DFT results

Calculations on H₄MnNBr₃ [P6₃, No. 173] with r²SCAN (remark: not the ground state) yield a volume of 18.0 Å³ per atom.
With rMS-RPBEl, we obtain for Pb2SnS3 [Pmmn] (-1% biaxial strain in the (001) plane) a calculated smallest direct gap of 0.756 eV.
With r2SCAN+SOC, we obtain for In₃As₂Sb [Immm, No. 71] a density of states within about 0.2 eV of the Fermi level of 0.512 states/eV per atom.
With vdW-DF2, we obtain for VPt₃Se₄Te₄ [P3m1, No. 156] (spin-polarized, FM) (remark: doubtful: it includes the strain energy of another functional's geometry) a formation energy of -0.09 eV per atom.
Calculations on Mg2Sc6O [Fm-3m] (at 4.5 GPa) with r²SCAN yield a lattice constant a of 8.913 Å, a density of 3.136 g/cm³, a mean distance to the nearest neighbour of 2.410 Å, a shortest distance from Mg to its first shell of neighbours of 3.151 Å, a longest distance from Mg to its first shell of neighbours of 3.151 Å and a change in volume of -5.937 %.
With GGA-PBEsol, we obtain for PuPd [Pnma, No. 62] a net magnetic moment of 2.79 μB per atom.
With WC, we obtain for Cr2B3 [Cmcm] (+3.6% shear strain between [100] and [001]) a density of states within about 0.2 eV of the Fermi level of 0.636 states/eV per atom.
With BEEF-vdW, we obtain for InGa₃As₃Sb [P3m1, No. 156] a shear modulus (Hill average) of 28.63 GPa, a Young's modulus (Hill average) of 71.80 GPa, an elastic constant C11 of 88.18 GPa, an elastic constant C12 of 33.89 GPa, an elastic constant C13 of 20.90 GPa and an elastic constant C33 of 110.5 GPa.
With GGA-PBEsol, we obtain for PbGe2Cl6 [C2/m] (remark: doubtful) a hole mass (harmonic mean over directions) of 3.981 m_e.
With HSE, we obtain for AgMn₂SbTe₄ [I-42m, No. 121] (with the lattice vectors of AgCu₂SbTe₄) a net magnetic moment of 1.25 μB per atom.
With GGA-PBEsol, we obtain for Ba4SiBr4 [C2/m] a formation energy of -1.72 eV per atom.
With vdW-DF-cx, we obtain for KCd2Mg2As3 [R-3m] a formation energy of -0.44 eV per atom.
Calculations on CaWO₃ [Imma, No. 74] with r²SCAN yield a density of states within about 0.4 eV of the Fermi level of 0.437 states/eV per atom.
With HSE, we obtain for MoCoGaC [P63mc] a lowest optical phonon at the zone centre (negative if imaginary) of 79.28 cm⁻¹.
With PET-OMat-S (machine-learned potential), we obtain for HfTa₂AlC₃ [R3m, No. 160] a formation energy of -0.52 eV per atom.
With r2SCAN+rVV10, we obtain for SnVS₂Se₂ [P-3m1, No. 164] a volume of 22.0 Å³ per atom.
With MACE-MPA-0 (machine-learned potential), we obtain for LaEuMn₂O₆ [P4/mmm, No. 123] a volume of 12.1 Å³ per atom.
Calculations on LuIn₂BiTe₄ [P2/m, No. 10] (with the lattice vectors of LaIn₂BiTe₄) with HSE yield a calculated band gap of 0.19 eV.
Calculations on GeHf5N8 [F-43m] with WC yield a calculated smallest direct gap of 0.616 eV.
With GGA-PBEsol, we obtain for Be₂CdZnSe₄ [I-42m, No. 121] a formation energy of -0.65 eV per atom.
Calculations on TiCoCuZn [F-43m, No. 216] with LDA yield a formation energy of -0.23 eV per atom.
Calculations on La₂PtLi [Pmc2₁, No. 26] with r²SCAN yield a formation energy of -0.61 eV per atom.
With HSE, we obtain for Pb₂Cd₄Se₃Te₃ [Cm, No. 8] (pressurized to 1.5 GPa) a calculated band gap of 1.50 eV.
In the lab, Li2In2SiS6 (Cc) shows a volume of 21.87 Å³/atom (296 K, diffraction). Calculations on Li₂In₂SiS₆ [Cc, No. 9] with r²SCAN yield a volume of 22.3 Å³ per atom.
With mBEEF, we obtain for Fe₁₀Si [C2/m, No. 12] (alternating spin-up and spin-down (010) planes) a calculated band gap of 0.00 eV.
With r²SCAN, we obtain for Mn₂Fe₃Ga₃ [Pmmm, No. 47] a lattice constant a of 3.635 Å, a lattice constant b of 3.690 Å, a lattice constant c of 7.727 Å, a density of 7.796 g/cm³ and a mean distance to the nearest neighbour of 2.587 Å.
With SevenNet-0 (machine-learned potential), we obtain for Cd₂Gd [Fd-3m, No. 227] a bulk modulus of 44 GPa.
With HISS, we obtain for VTeS [P2/m, No. 10] (spin-polarized, FM) a net magnetic moment of 0.44 μB per atom.
With GGA-PBEsol, we obtain for potassium astatide (KAt) [Fm-3m, No. 225] a shear modulus (Hill average) of 5.28 GPa, a Young's modulus (Hill average) of 13.67 GPa, an elastic constant C11 of 27.11 GPa, an elastic constant C12 of 3.02 GPa and an elastic constant C44 of 2.81 GPa.
Calculations on PtZr3S6Se2 [R-3m] (-0.8% uniaxial strain along [0001]) with PET-OMat-S (machine-learned potential) yield a volume of 23.4 Å³ per atom.
With GLLB-SC, we obtain for CaTiO3 [P4mm] (remark: doubtful) a mean electron effective mass of 0.84 electron masses.
With r²SCAN, we obtain for CrPd₉Au₂ [I4/mmm, No. 139] (remark: doubtful) a net magnetic moment of 0.30 μB per atom.